evGW@r2SCAN run on monoclinic ZnCd2MgSe4 (Pm, monoclinic), at 2 GPa finished: calculated Eg (direct) = 2.660 eV
MACE-MPA-0 (machine-learned potential) run on Mo4W3Al (Pmmm) finished: modulus of rigidity (Hill average) = 106.7 GPa, polycrystalline Young's modulus (Hill) = 284.6 GPa, Poisson's ratio (Voigt–Reuss–Hill average) = 0.334, longitudinal sound speed in the polycrystalline material = 5.803 km s⁻¹, transverse elastic wave velocity in the polycrystal = 2.898 km s⁻¹, Debye temperature from elastic constants = 386.4 K
r2SCAN meta-GGA run on monoclinic PtRu2 (C2/c, monoclinic) finished: dimensionless electron–phonon coupling λel-ph = 0.554, electron MFP at 300 K = 4.193 nm
HISS run on monoclinic TiTaSi4 (C2/m, monoclinic), on the lattice of ZrTiSi4 finished: density of states within about 0.2 eV of the Fermi energy = 0.296 states/eV per atom
r2SCAN meta-GGA run on trigonal CrMgTeO6 (P312, trigonal) finished: formation energy per atom = -1.86 eV per atom
PET-OMat-S (machine-learned potential) run on hexagonal ordered NbSe0.75S0.25 (P-6m2, hexagonal), at 10 GPa finished: softest optical mode frequency at q = 0 (negative if unstable) = 93.45 cm-1
DFT (PBEsol) run on tetragonal InAu3Zr4 (P4/mmm, tetragonal) finished: bulk modulus B = 132 GPa
vdW-DF3-opt2 run on orthorhombic ordered Ta3Te0.5S1.5 (Amm2, orthorhombic) finished: volume per atom = 19.0 Å³ per atom
HSE06 hybrid DFT run on tetragonal Au3PS4 (I-42m, tetragonal) (remark: doubtful) finished: calculated Eg (direct) = 0.920 eV
DFT (PBEsol) run on Y4Ti4Si3Ge (I4mm) finished: softest optical mode frequency at q = 0 (negative if unstable) = 111.0 cm-1
DFT (PBEsol) run on orthorhombic WNbTa4 (Amm2, orthorhombic) finished: longitudinal sound speed in the polycrystalline material = 4.369 km s⁻¹, transverse elastic wave velocity in the polycrystal = 2.033 km s⁻¹, Debye temperature from elastic constants = 263.8 K
DFT (PBEsol) run on trigonal AlGa2N2As (P3m1, trigonal), at 6 GPa finished: calculated bandgap energy = 0.00 eV
SevenNet-0 (machine-learned potential) run on rhombohedral ZnRh2Ba2 (R-3m, rhombohedral) (remark: doubtful: it relaxed to a cell whose proportions differ from the given one's by over 8%) finished: softest optical mode frequency at q = 0 (negative if unstable) = 32.70 cm-1
PET-MAD-S 1.6 (machine-learned potential) run on rhombohedral ZnCN2 (R-3m, rhombohedral) finished: volume per atom = 10.6 Å³ per atom; vs expt.: ZnCN2 (I-42d): volume 13.16 Å³/atom (293 K, diffraction)
LDA (VWN) run on tetragonal Pt8Co (I4/mmm, tetragonal), at 5 GPa finished: density of states within about 0.2 eV of the Fermi energy = 1.433 states/eV per atom, spin polarization near the Fermi level = -34.60 %, largest local magnetic moment (spin contribution) = 2.058 Bohr magnetons
vdW-DF-C09 run on rhombohedral Pb4SSe2Te (R3m, rhombohedral), -1.5% biaxial strain in the (11-20) plane finished: volume per atom = 29.0 Å³ per atom
PET-OMat-S (machine-learned potential) run on hexagonal Pt3YB2 (P6/mmm, hexagonal) finished: softest optical mode frequency at q = 0 (negative if unstable) = -72.67 cm-1
HSE06 hybrid DFT run on rhombohedral Al5P3Bi2 (R3m, rhombohedral) (remark: without LO-TO splitting) finished: highest optical phonon frequency at Γ = 444 cm-1
r2SCAN meta-GGA run on orthorhombic Na2RbH3 (Immm, orthorhombic) finished: harmonic average of the effective mass of holes over crystal directions = 1.748 m0
optB88-vdW run on rhombohedral ZnSiAs2 (R3m, rhombohedral) (remark: without LO-TO splitting) finished: highest optical phonon frequency at Γ = 403 cm-1
GAM run on Zr2FeRh (P4/mmm) finished: volume per atom = 17.6 Å³ per atom
PET-OMat-S (machine-learned potential) run on cubic Cu7Au (Fm-3m, cubic) finished: longitudinal sound speed in the polycrystalline material = 4.362 km s⁻¹, transverse elastic wave velocity in the polycrystal = 2.026 km s⁻¹, Debye temperature from elastic constants = 291.4 K
vdW-DF2 run on cubic IrMoVTa (F-43m, cubic) finished: density of states within about 0.2 eV of the Fermi energy = 1.171 states/eV per atom, mean Fermi velocity ⟨vF⟩ = 2.532 10⁵ m/s
HSE06 hybrid DFT run on trigonal Mo2WTaC4 (P3m1, trigonal) finished: density of states within about 0.2 eV of the Fermi energy = 0.255 states/eV per atom
WC run on tetragonal RuFeSi2 (P4/mmm, tetragonal) (remark: doubtful: it includes the strain energy of another functional's geometry) finished: excess enthalpy over a mechanical mixture of Pm-3m FeSi and Pm-3m RuSi = 68.09 meV/atom
DFT (PBEsol) run on monoclinic Cd4MgTe2S3 (Cm, monoclinic) (remark: doubtful) finished: static dielectric constant = 10.3
DFT (PBEsol) run on orthorhombic In3SbTe2 (Immm, orthorhombic), at 1 GPa finished: softest optical mode frequency at q = 0 (negative if unstable) = 42.51 cm-1
DFT (PBEsol) run on cubic Pt2HfMg (Fm-3m, cubic) finished: bulk modulus B = 173 GPa
HSE06 hybrid DFT run on tetragonal RbCs3N6I2 (P4, tetragonal) finished: volume per atom = 30.4 Å³ per atom
vdW-DF2 run on tetragonal SnPtPd2 (P4/mmm, tetragonal), -1.5% biaxial strain in the (001) plane finished: volume per atom = 18.5 Å³ per atom
HSE06 hybrid DFT run on monoclinic Cd2Zn2STe3 (C2, monoclinic) finished: softest optical mode frequency at q = 0 (negative if unstable) = 48.75 cm-1
AM05 run on Cs3RbAs4H4 (P1) finished: calculated bandgap energy = 0.44 eV